Simulation summary

With PW91, we obtain for Co$_3$HgC (Pm$\bar{3}$m) a density of states within about 0.2 eV of the Fermi level of 1.099 states/eV per atom, a spin polarisation near the Fermi level of -53.83 % and a largest spin moment on one atom of 0.456 μB. Calculations on RhPd (R$\bar{3}$m) ((0001)-plane biaxial strain: +0.75%) with PBEsol yield a density of states within about 0.2 eV of the Fermi level of 1.706 states/eV per atom, a mean Fermi velocity of 3.312 10⁵ m/s, an energy relative to the unstrained cell of 2.053 meV/atom and a mean in-plane stress, positive in tension of 3.366 GPa. With PBEsol, we obtain for Ti4MoN5 (R-3m) (+3% uniaxial strain along [0001], other dimensions held) a density of states within about 0.2 eV of the Fermi level of 0.444 states/eV per atom, an energy relative to the unstrained cell of 12.54 meV/atom and a uniaxial stress, positive in tension of 14.33 GPa. Calculations on Sn$_2$C$_3$Si$_3$ (Cm) (uniaxial ε_[001] = +2.25%, ε$_⊥$ = 0) with SCAN yield a density of states within about 0.2 eV of the Fermi level of 0.125 states/eV per atom. Calculations on SnZnO$_2$ (P$\bar{6}$m2) (using the CuZnO$_2$ cell parameters) with r2SCAN yield a density of states within about 0.2 eV of the Fermi level of 0.197 states/eV per atom and a mean Fermi velocity of 5.653 10⁵ m/s. With LDA, we obtain for L12 yttrium trialuminide a density of states within about 0.2 eV of the Fermi level of 0.324 states/eV per atom. Calculations on Zn$_2$AsI (R$\bar{3}$m) with MS2 yield a density of states within about 0.2 eV of the Fermi level of 0.227 states/eV per atom and a mean Fermi velocity of 7.001 10⁵ m/s. Calculations on NbPtS$_2$Se$_2$ (C2/m) with rVV10 yield a density of states within about 0.2 eV of the Fermi level of 0.589 states/eV per atom. Calculations on arsenic (Cmce) with PBE+D3(BJ) yield a density of states within about 0.2 eV of the Fermi level of 0.083 states/eV per atom. With PBEsol, we obtain for MnFeCo3Pd3 (P4mm) a density of states within about 0.2 eV of the Fermi level of 0.990 states/eV per atom, a spin polarisation near the Fermi level of -35.31 % and a largest spin moment on one atom of 3.249 μB. With PBE, we obtain for Sn$_3$Bi$_2$ (Pn$\bar{3}$m) (remark: doubtful: the k-mesh, or the interpolation on it, may be too coarse) a density of states within about 0.2 eV of the Fermi level of 0.361 states/eV per atom. With r2SCAN, we obtain for KLaNb$_2$O$_6$ (P4/mmm) (shear strain of +3.6% between the [001] and [100] directions) a density of states within about 0.2 eV of the Fermi level of 0.288 states/eV per atom, an energy relative to the unstrained cell of 3.488 meV/atom and a shear stress of 2.411 GPa. Calculations on NiCu9 (P-6m2) (+2% uniaxial strain along [11-20], other dimensions held) with PBEsol yield a density of states within about 0.2 eV of the Fermi level of 0.417 states/eV per atom, a spin polarisation near the Fermi level of -5.66 %, a largest spin moment on one atom of 0.149 μB and a uniaxial stress, positive in tension of 5.159 GPa. With PBE, we obtain for Ta3W2C5 (Immm) a density of states within about 0.2 eV of the Fermi level of 0.394 states/eV per atom. Calculations on IrInP (F$\bar{4}$3m) with LDA yield a density of states within about 0.2 eV of the Fermi level of 0.502 states/eV per atom and a mean Fermi velocity of 5.835 10⁵ m/s. Calculations on tetragonal tin monophosphide with PBEsol yield a density of states within about 0.2 eV of the Fermi level of 0.259 states/eV per atom and a mean Fermi velocity of 13.13 10⁵ m/s. With PBEsol+SOC, we obtain for B2 RuNb (Pm$\bar{3}$m) a density of states within about 0.2 eV of the Fermi level of 1.527 states/eV per atom and a mean Fermi velocity of 3.414 10⁵ m/s. Calculations on TaNbSe$_2$Te$_2$ (P3m1) with PBE+D3(BJ) yield a density of states within about 0.2 eV of the Fermi level of 0.930 states/eV per atom. Calculations on Co$_2$PdPtCu$_4$ (P4mm) (using the Co$_2$NiPtCu$_4$ cell parameters) with LDA yield a density of states within about 0.2 eV of the Fermi level of 0.768 states/eV per atom, a spin polarisation near the Fermi level of -50.45 % and a largest spin moment on one atom of 1.634 μB. With r2SCAN, we obtain for B2 ruthenium aluminide (Pm$\bar{3}$m) (at 12 GPa) a density of states within about 0.2 eV of the Fermi level of 0.706 states/eV per atom, a mean Fermi velocity of 6.149 10⁵ m/s and a melting point of 3181 K. Experimentally, RuAl (Pm-3m) at ambient pressure has a melting point of 2306 K. Calculations on WTaSeTe$_3$ (P3m1) with PBE+D3(BJ) yield a density of states within about 0.2 eV of the Fermi level of 0.667 states/eV per atom. Calculations on Cu$_2$FI (P3m1) with PBE+D3(BJ) (remark: doubtful) yield a density of states within about 0.2 eV of the Fermi level of 0.059 states/eV per atom. Calculations on Ge2SbAuTe5 (P3m1) with PBE yield a density of states within about 0.2 eV of the Fermi level of 0.580 states/eV per atom. Calculations on FeIrCdPb (P4mm) with PBEsol yield a density of states within about 0.2 eV of the Fermi level of 0.942 states/eV per atom, a mean Fermi velocity of 2.347 10⁵ m/s, a spin polarisation near the Fermi level of -48.86 % and a largest spin moment on one atom of 2.600 μB. Calculations on HfTi2TaSi4 (Pmmm) (at 4 GPa) with LAK yield a density of states within about 0.2 eV of the Fermi level of 0.506 states/eV per atom. With r2SCAN+rVV10, we obtain for Cr3Si-type V$_3$Ge ((001) biaxial strain, ε$_∥$ = -4.5%, ε$_⊥$ = 0) a density of states within about 0.2 eV of the Fermi level of 1.093 states/eV per atom. With r2SCAN, we obtain for EuCdZnP$_2$ (P3m1) (remark: doubtful) a density of states within about 0.2 eV of the Fermi level of 0.194 states/eV per atom and a spin polarisation near the Fermi level of 95.53 %. Calculations on hafnium diselenide (Fm$\bar{3}$m) with PBEsol yield a density of states within about 0.2 eV of the Fermi level of 0.278 states/eV per atom and a mean Fermi velocity of 5.736 10⁵ m/s. Calculations on GeIn (Pm$\bar{3}$m) with PBEsol yield a density of states within about 0.2 eV of the Fermi level of 0.491 states/eV per atom, a mean Fermi velocity of 12.39 10⁵ m/s, an elastic constant C11 of 52.00 GPa, an elastic constant C12 of 64.69 GPa and an elastic constant C44 of 13.61 GPa. With LDA, we obtain for B2 AuZn a density of states within about 0.2 eV of the Fermi level of 0.233 states/eV per atom and a mean Fermi velocity of 15.27 10⁵ m/s. Calculations on TiNiGeSi (Pm) (+3% [100] uniaxial strain) with TPSS yield a density of states within about 0.2 eV of the Fermi level of 0.565 states/eV per atom. With AM05, we obtain for a freestanding sheet of WSn$_3$S$_7$Se a density of states within about 0.2 eV of the Fermi level of 0.354 states/eV per atom.